{"formula": "cubic Ca3OSi", "sg": "Pm-3m, cubic", "xc": "PBEsol", "remark": "without LO-TO splitting", "maximum zone-center phonon frequency (no LO-TO splitting) [cm⁻¹]": 355}
{"formula": "hexagonal Ag5Ba", "sg": "P6/mmm, hexagonal", "xc": "PBE", "remark": "without LO-TO splitting", "maximum zone-center phonon frequency (no LO-TO splitting) [cm⁻¹]": 161}
{"formula": "MAX-phase CGeNb2", "xc": "r²SCAN", "remark": "without LO-TO splitting", "maximum zone-center phonon frequency (no LO-TO splitting) [cm⁻¹]": 600}
{"formula": "trigonal BrCuHLi", "sg": "P3m1, trigonal", "xc": "PBEsol", "remark": "without LO-TO splitting", "maximum zone-center phonon frequency (no LO-TO splitting) [cm⁻¹]": 938}
{"formula": "InN", "sg": "F-43m", "case": "-1% biaxial strain in the (001) plane", "xc": "LDA", "remark": "without LO-TO splitting", "maximum zone-center phonon frequency (no LO-TO splitting) [cm⁻¹]": 479, "measured": "InN (F-43m): highest zone-centre phonon 457 cm⁻¹ (film, Raman scattering)"}
{"formula": "rhombohedral ordered In0.2Al0.8N", "sg": "R-3m, rhombohedral", "xc": "SevenNet-l3i5 (machine-learned potential)", "remark": "without LO-TO splitting", "maximum zone-center phonon frequency (no LO-TO splitting) [cm⁻¹]": 882}
{"formula": "rutile tin(IV) oxide", "case": "+1.5% uniaxial strain along [001]", "xc": "rigid-ion Morse (force field)", "remark": "without LO-TO splitting", "maximum zone-center phonon frequency (no LO-TO splitting) [cm⁻¹]": 854, "measured": "unstrained SnO2 (rutile, P42/mnm): highest zone-centre phonon 779.5 cm⁻¹ (powder, 80 K, Raman spectroscopy)"}
{"formula": "cubic Mo3Ni", "sg": "Pm-3m, cubic", "xc": "PET-OMat-S (machine-learned potential)", "remark": "without LO-TO splitting", "maximum zone-center phonon frequency (no LO-TO splitting) [cm⁻¹]": 246}
{"formula": "NaLi2Te3", "sg": "P-62m", "xc": "MACE-MPA-0 (machine-learned potential)", "remark": "without LO-TO splitting", "maximum zone-center phonon frequency (no LO-TO splitting) [cm⁻¹]": 237}
{"formula": "CuAlTi2O6", "sg": "R3", "xc": "rigid-ion Morse (force field)", "remark": "without LO-TO splitting", "maximum zone-center phonon frequency (no LO-TO splitting) [cm⁻¹]": 850}
{"formula": "orthorhombic Al2Co6Fe3In", "sg": "Immm, orthorhombic", "xc": "MACE-MPA-0 (machine-learned potential)", "remark": "without LO-TO splitting", "maximum zone-center phonon frequency (no LO-TO splitting) [cm⁻¹]": 336}
{"formula": "tungsten(IV) sulfide", "case": "two-dimensional structure, +2% biaxial strain in its plane", "xc": "PBEsol", "remark": "without LO-TO splitting", "maximum zone-center phonon frequency (no LO-TO splitting) [cm⁻¹]": 428}
{"formula": "vacancy-ordered double perovskite Rb2SnCl6", "sg": "Fm-3m", "xc": "PBEsol", "remark": "without LO-TO splitting", "maximum zone-center phonon frequency (no LO-TO splitting) [cm⁻¹]": 299, "measured": "highest zone-centre phonon 318.2 cm⁻¹ (single crystal, 295 K, Raman)"}
{"formula": "HfSi5N8", "sg": "Pm", "xc": "GFN1-xTB (tight binding)", "remark": "without LO-TO splitting", "maximum zone-center phonon frequency (no LO-TO splitting) [cm⁻¹]": 964}
{"formula": "tetragonal In2O6W", "sg": "P42/mnm, tetragonal", "case": "+2% biaxial strain in the (001) plane, other dimensions held", "xc": "PET-MAD-S 1.6 (machine-learned potential)", "remark": "without LO-TO splitting", "maximum zone-center phonon frequency (no LO-TO splitting) [cm⁻¹]": 813}
{"formula": "trigonal Ga2Ge2O5", "sg": "P-3m1, trigonal", "xc": "rVV10", "remark": "without LO-TO splitting", "maximum zone-center phonon frequency (no LO-TO splitting) [cm⁻¹]": 472}
{"formula": "wurtzite indium monoantimonide", "case": "+3% biaxial strain in the (11-20) plane", "xc": "PBE", "remark": "without LO-TO splitting", "maximum zone-center phonon frequency (no LO-TO splitting) [cm⁻¹]": 160, "measured": "unstrained InSb (zincblende, F-43m): highest zone-centre phonon 179.6 cm⁻¹ (300 K, polarized micro-Raman)"}
{"formula": "orthorhombic Ge2HfO8Si", "sg": "Cmm2, orthorhombic", "xc": "PBEsol", "remark": "without LO-TO splitting", "maximum zone-center phonon frequency (no LO-TO splitting) [cm⁻¹]": 855}
{"formula": "monoclinic Al4As2NP", "sg": "Cm, monoclinic", "xc": "GFN1-xTB (tight binding)", "remark": "without LO-TO splitting", "maximum zone-center phonon frequency (no LO-TO splitting) [cm⁻¹]": 483}
{"formula": "rhombohedral GaInO3", "sg": "R3c, rhombohedral", "xc": "PBE", "remark": "without LO-TO splitting", "maximum zone-center phonon frequency (no LO-TO splitting) [cm⁻¹]": 604}
{"formula": "trigonal elemental selenium", "sg": "P3121, trigonal", "xc": "LDA", "remark": "without LO-TO splitting", "maximum zone-center phonon frequency (no LO-TO splitting) [cm⁻¹]": 198, "measured": "Se (trigonal, P3121): highest zone-centre phonon 29.5 meV (A1 mode, Raman)"}
{"formula": "HfTiF8", "sg": "P2", "xc": "PET-MAD-S 1.6+D3(BJ) (machine-learned potential)", "remark": "without LO-TO splitting", "maximum zone-center phonon frequency (no LO-TO splitting) [cm⁻¹]": 755}
{"formula": "hexagonal tungsten monophosphide", "sg": "P-6m2, hexagonal", "case": "+1.5% biaxial strain in the (0001) plane", "xc": "PBE", "remark": "without LO-TO splitting", "maximum zone-center phonon frequency (no LO-TO splitting) [cm⁻¹]": 390}
{"formula": "GaSb2P2As", "sg": "P3m1", "xc": "PET-OMAD-S (machine-learned potential)", "remark": "doubtful: it relaxed to a cell whose proportions differ from the given one's by over 8%; without LO-TO splitting", "maximum zone-center phonon frequency (no LO-TO splitting) [cm⁻¹]": 341}
{"formula": "AsGa2AlN4", "sg": "Pm", "xc": "PET-OMAD-S+D3(BJ) (machine-learned potential)", "remark": "without LO-TO splitting", "maximum zone-center phonon frequency (no LO-TO splitting) [cm⁻¹]": 807}
{"formula": "monoclinic ordered ZnSe0.5Te0.5", "sg": "P2, monoclinic", "xc": "PBEsol", "remark": "without LO-TO splitting", "maximum zone-center phonon frequency (no LO-TO splitting) [cm⁻¹]": 227}
{"formula": "Cu6SnMoS8", "sg": "Pm", "xc": "PET-MAD-S 1.6 (machine-learned potential)", "remark": "without LO-TO splitting", "maximum zone-center phonon frequency (no LO-TO splitting) [cm⁻¹]": 406}
{"formula": "hexagonal MoN2Nb", "sg": "P-6m2, hexagonal", "xc": "MACE-MPA-0 (machine-learned potential)", "remark": "without LO-TO splitting", "maximum zone-center phonon frequency (no LO-TO splitting) [cm⁻¹]": 550}
{"formula": "zincblende gallium(III) antimonide", "sg": "F-43m, cubic", "case": "+2% biaxial strain in the (001) plane", "xc": "LDA", "remark": "without LO-TO splitting", "maximum zone-center phonon frequency (no LO-TO splitting) [cm⁻¹]": 224, "measured": "unstrained GaSb (zinc blende, F-43m): highest zone-centre phonon 225.6 cm⁻¹ (Raman scattering)"}
{"formula": "rhombohedral AlGa2LuO6", "sg": "R3, rhombohedral", "xc": "MACE-MPA-0 (machine-learned potential)", "remark": "without LO-TO splitting", "maximum zone-center phonon frequency (no LO-TO splitting) [cm⁻¹]": 648}
{"formula": "trigonal BGa2P2Sb", "sg": "P3m1, trigonal", "xc": "PBE", "remark": "without LO-TO splitting", "maximum zone-center phonon frequency (no LO-TO splitting) [cm⁻¹]": 545}
{"formula": "C", "sg": "Fmmm", "case": "+1% uniaxial strain along [100]", "xc": "rev-vdW-DF2", "remark": "without LO-TO splitting", "maximum zone-center phonon frequency (no LO-TO splitting) [cm⁻¹]": 1542, "measured": "C (Fmmm): highest zone-centre phonon 1584 cm⁻¹ (nanostructure, Raman)"}